{"formula": "In3Ga2AlP6", "sg": "Cm", "case": "-1% uniaxial strain along [100]", "xc": "GGA-PBEsol", "volume [Å³/atom]": 22.6}
{"formula": "Cs6Se2ICl", "sg": "P-6m2", "xc": "LDA", "volume [Å³/atom]": 48.4}
{"formula": "Li3Zn", "sg": "Fm-3m", "xc": "WC", "density of states within about 0.2 eV of the Fermi level [states/eV per atom]": 0.453, "mean Fermi velocity [10⁵ m/s]": 7.432}
{"formula": "CuPt-ordered InGaAs2", "sg": "R3m", "xc": "PBE+rVV10L", "remark": "doubtful: it includes the strain energy of another functional's geometry", "energy relative to the Amm2 structure [meV/atom]": 11.78}
{"formula": "Hf3NbS8", "sg": "P2/m", "xc": "r2SCAN+rVV10", "density of states within about 0.4 eV of the Fermi level [states/eV per atom]": 0.235}
{"formula": "MgSnSTe", "sg": "P4/mmm", "case": "at 2 GPa", "xc": "GGA-PBE", "density of states within about 0.2 eV of the Fermi level [states/eV per atom]": 0.103}
{"formula": "TaCo2Al", "sg": "P4/mmm", "xc": "GGA-PBE", "density of states within about 0.2 eV of the Fermi level [states/eV per atom]": 0.479, "mean Fermi velocity [10⁵ m/s]": 3.359, "spin polarisation near the Fermi level [%]": 56.52, "largest spin moment on one atom [μB]": 0.997, "measured": "TaCo2Al (Fm-3m): ordered moment 0.75 μB (for Co)"}
{"formula": "LaAlSc2O6", "sg": "P-3m1", "xc": "r²SCAN", "hole mass (harmonic mean over directions) [m_e]": 1.278}
{"formula": "Ti3CrN4", "sg": "Pm-3m", "xc": "HSE06", "largest spin moment on one atom [μB]": 2.669}
{"formula": "CdMnTe2", "sg": "Cm", "case": "-0.75% (001) biaxial strain", "xc": "GGA-PBE", "volume [Å³/atom]": 33.6}
{"formula": "Ti2Ni2GeSi", "sg": "Pmn21", "xc": "SevenNet-0 (machine-learned potential)", "volume [Å³/atom]": 13.6}
{"formula": "Zn2Cd2SeTe3", "sg": "R3m", "case": "-3.6% (0001) biaxial strain", "xc": "GGA-PBE", "volume [Å³/atom]": 29.8}